DFT results

Ga$_4$Se$_4$TeS (C2/m, No. 12), keeping the Sb$_4$Se$_4$TeS lattice | r²SCAN+rVV10 | mean distance to the nearest neighbour 2.500 Å | mean distance from the Ga site to its 6 nearest neighbours 2.812 Å
K$_2$ZnCdAs$_2$ (P$\bar{4}$m2, No. 115) | PET-OMat-S (machine-learned potential) (remark: without LO-TO splitting) | highest zone-center phonon 175 cm⁻¹
BaCdNH (P6$_3$mc, No. 186) | PET-MAD-S 1.6 (machine-learned potential) | bulk modulus 52 GPa
beta-PbO, at 2 GPa | HSE06+D3 | computed smallest direct gap 3.195 eV; vs measured: PbO (P4/nmm) at ambient pressure: smallest direct gap = 2.84 eV (300 K, optical absorption)
Sr$_2$RhCdN (P4/mmm, No. 123) | MACE-MPA-0 (machine-learned potential) (remark: without LO-TO splitting) | highest zone-center phonon 475 cm⁻¹
wurtzite MgTe, shear strain of +1.8% between the [1$\bar{1}$00] and [11$\bar{2}$0] directions | r²SCAN+rVV10 | electron effective mass 0.19 electron masses
MnFeCo$_4$Ga$_2$ (R3m, No. 160), R3m atomic arrangement with 75% mixed pairs | PBEsol | volume 11.2 Å³ per atom
C$_2$H$_9$N$_4$O$_4$P (Cc, No. 9) | HSE06+D3 | volume 9.0 Å³ per atom; vs measured: volume = 9.31 Å³/atom (293 K, diffraction)